compound  symmetry  system  experiment  functional  result
ordered InSb₀.₂₅P₀.₇₅  #215  -  -  r2SCAN meta-GGA  Poisson's ratio (Hill average) 0.286; Vickers hardness (empirical estimate) 4.612 GPa; longitudinal speed of sound in a polycrystal 4.502 km/s; transverse speed of sound in a polycrystal 2.464 km/s; elastic Debye temperature 270.0 K
antiperovskite La₃AlC  -  -  -  DFT (PBEsol)  Poisson's ratio (Hill average) 0.249; longitudinal speed of sound in a polycrystal 4.440 km/s; transverse speed of sound in a polycrystal 2.567 km/s; elastic Debye temperature 281.1 K
zinc blende CdSe  #216  -  CdSe (P63mc): Poisson's ratio 0.37, longitudinal speed of sound 3.63 km/s, Debye temperature 181 K; CdSe (hexagonal, class 6mm, P63mc): transverse speed of sound 1540 m/s (piezoelectrically stiffened shear mode v4D)  DFT (PBE)  Poisson's ratio (Hill average) 0.350; longitudinal speed of sound in a polycrystal 3.488 km/s; transverse speed of sound in a polycrystal 1.677 km/s; elastic Debye temperature 181.0 K
AlSb  -  -  Poisson's ratio 0.33 (zincblende), Knoop hardness 400 kgf/mm², longitudinal speed of sound 4.91 km/s, transverse speed of sound 2.84 km/s, Debye temperature 292 K (referred to 0 K)  PBEsol+D3(BJ)  Poisson's ratio (Hill average) 0.287; Vickers hardness (empirical estimate) 4.351 GPa; longitudinal speed of sound in a polycrystal 4.714 km/s; transverse speed of sound in a polycrystal 2.577 km/s; elastic Debye temperature 280.2 K
BaCaZr₂O₆  #225  -  -  DFT (PBEsol)  Poisson's ratio (Hill average) 0.262; longitudinal speed of sound in a polycrystal 7.382 km/s; transverse speed of sound in a polycrystal 4.195 km/s; elastic Debye temperature 573.0 K
HfZn₂  #227  same cell size and shape as HfCo₂  unstrained HfZn2 (cubic Laves phase, MgCu2 type, Fd-3m): Debye temperature 289 K (polycrystal, calorimetric, at 0 K, zero field)  r2SCAN meta-GGA  Poisson's ratio (Hill average) 0.312; longitudinal speed of sound in a polycrystal 5.421 km/s; transverse speed of sound in a polycrystal 2.833 km/s; elastic Debye temperature 395.1 K
TlBiO₃  #221  -  -  DFT (PBEsol)  Poisson's ratio (Hill average) 0.285; longitudinal speed of sound in a polycrystal 4.334 km/s; transverse speed of sound in a polycrystal 2.377 km/s; elastic Debye temperature 317.9 K
β-NiAl  -  -  Poisson's ratio 0.313 (298 K)  DFT (PBE)  Poisson's ratio (Hill average) 0.304; longitudinal speed of sound in a polycrystal 6.583 km/s; transverse speed of sound in a polycrystal 3.494 km/s; elastic Debye temperature 506.1 K
B2 RhAl  #221  -  -  DFT (PBEsol)  Poisson's ratio (Hill average) 0.297; longitudinal speed of sound in a polycrystal 6.500 km/s; transverse speed of sound in a polycrystal 3.495 km/s; elastic Debye temperature 492.5 K
AlN  #225  -  AlN (P63mc): Poisson's ratio 0.25 (ceramic, hot-pressed), longitudinal speed of sound 10.79 km/s (ceramic, average over several tests, plate impact tests), transverse speed of sound 6.396 km/s (single crystal, average of measured single-crystal elastic constants); AlN (wurtzite, P63mc): Debye temperature 950 K (0 K, calorimetric)  DFT (PBEsol)  Poisson's ratio (Hill average) 0.164; longitudinal speed of sound in a polycrystal 11.75 km/s; transverse speed of sound in a polycrystal 7.451 km/s; elastic Debye temperature 1206 K
cubic SrMoO₃  -  -  Debye temperature 510 K (polycrystal, 89% dense, from elastic constants, ultrasonic pulse-echo sound speeds)  DFT (PBEsol)  Poisson's ratio (Hill average) 0.317; longitudinal speed of sound in a polycrystal 7.107 km/s; transverse speed of sound in a polycrystal 3.676 km/s; elastic Debye temperature 529.9 K
Si  -  -  Poisson's ratio 0.22 (298 K), Vickers hardness 12 GPa, longitudinal speed of sound 8.95 km/s (298 K, isotropic average from elastic moduli), transverse speed of sound 5.32 km/s (298 K, quasi-isotropic), Debye temperature 645 K (diamond, 300 K)  DFT-LDA  Poisson's ratio (Hill average) 0.233; Vickers hardness (empirical estimate) 9.411 GPa; longitudinal speed of sound in a polycrystal 8.723 km/s; transverse speed of sound in a polycrystal 5.147 km/s; elastic Debye temperature 627.4 K